DFT results

Q: What does r²SCAN+D3(BJ)-ATM give for Lu substituting for Zr in monoclinic ZrO2 (12.5% Lu)?
A: The calculated widest gap near the Fermi level is 4.296 eV and the calculated gap between filled and empty levels is 0.000 eV.
In the lab, undoped ZrO2 (P21/c) shows a band gap of 5.5 eV.

Q: What does HSE06 hybrid DFT give for wurtzite ZnTe (space group P63mc)?
A: The calculated widest gap near the Fermi level is 2.265 eV and the calculated gap between filled and empty levels is 2.265 eV.
As measured, ZnTe (P63mc) has a band gap of 2.3 eV (nanostructure, micro-photoluminescence of single nanowires at room temperature).

Task: estimate the r²SCAN+rVV10 result for B substituting for Be in rhombohedral K2SrBe2F8 (space group #166) (1 in 8).
Answer: calculated widest gap near the Fermi level 8.027 eV and calculated gap between filled and empty levels 0.000 eV

Q: What does SCAN0 give for monoclinic Mg3Cd5S6Se2 (space group #8)?
A: The calculated widest gap near the Fermi level is 3.377 eV and the calculated gap between filled and empty levels is 3.377 eV.

Task: estimate the GFN1-xTB (tight binding) result for orthorhombic B3P2As (space group #25).
Answer: calculated widest gap near the Fermi level 1.757 eV and calculated gap between filled and empty levels 1.757 eV

Q: What does DD-r²SCANH give for As substituting for P in Mg2PN3 (space group Cmc21) (8.33% As)?
A: The calculated widest gap near the Fermi level is 6.067 eV and the calculated gap between filled and empty levels is 6.067 eV.
When undoped Mg2PN3 (Cmc21) is measured, the band gap is 5.0 eV (powder, diffuse reflectance).

Q: What does HSE06 hybrid DFT give for trigonal ScIn3Al4N8 (space group #156)?
A: The calculated widest gap near the Fermi level is 1.878 eV and the calculated gap between filled and empty levels is 1.878 eV.

Q: What does M06-SX give for a neutral F interstitial in monoclinic Hf2TiGeO8 (space group #10) (24-atom cell)?
A: The calculated widest gap near the Fermi level is 2.290 eV, the calculated gap between filled and empty levels is 1.538 eV, the net spin moment of the cell is 1 μB and the largest spin moment on one atom is 0.355 μB.

Q: What does evGW0@r²SCAN give for Hg substituting for Cu in 2H-ScCuO2 (space group P63/mmc) (1 in 8) (remark: doubtful)?
A: The calculated widest gap near the Fermi level is 1.139 eV.
Experimentally, undoped ScCuO2 (phase not stated) has an optical gap of 3.3 eV.

Q: What does PBEsol+D3 give for Se substituting for O (2-fold site) in trigonal Ba3CaGe2O8 (space group #164) (1 in 16)?
A: The calculated widest gap near the Fermi level is 3.355 eV and the calculated gap between filled and empty levels is 3.355 eV.

Q: What does HSE06 hybrid DFT give for Sr substituting for In in InP (1 in 16)?
A: The calculated widest gap near the Fermi level is 1.307 eV and the calculated gap between filled and empty levels is 0.000 eV.
Measurements on undoped InP (F-43m) find a band gap of 1.35 eV (300 K).

Q: What does DFT (PBEsol) give for Te substituting for S (next to 1 Sb) in a sheet of SbS2 (1 in 20)?
A: The calculated widest gap near the Fermi level is 1.127 eV and the calculated gap between filled and empty levels is 1.127 eV.

Task: estimate the DFT-LDA result for Zn substituting for Mg (site 2 of 2) in β-MgMoO4 (space group #12) (1 in 4).
Answer: calculated widest gap near the Fermi level 3.468 eV and calculated gap between filled and empty levels 3.468 eV
Experiment gives undoped MgMoO4 (C2/m) a band gap of 4.97 eV (single crystal, optical absorption edge).

Q: What does PBE0 give for triclinic Ca5Ge3O11 (space group #2)?
A: The calculated widest gap near the Fermi level is 5.930 eV and the calculated gap between filled and empty levels is 5.930 eV.

Task: estimate the HSE06 hybrid DFT result for Br substituting for I (site 2 of 2) in rhombohedral K2NaYI6 (space group #146) (1 in 18).
Answer: calculated widest gap near the Fermi level 4.543 eV and calculated gap between filled and empty levels 4.543 eV

Q: What does r²SCAN+rVV10 give for a neutral H interstitial in tetragonal BaAu2O2 (space group #141) (30-atom cell)?
A: The calculated widest gap near the Fermi level is 0.626 eV and the calculated gap between filled and empty levels is 0.337 eV.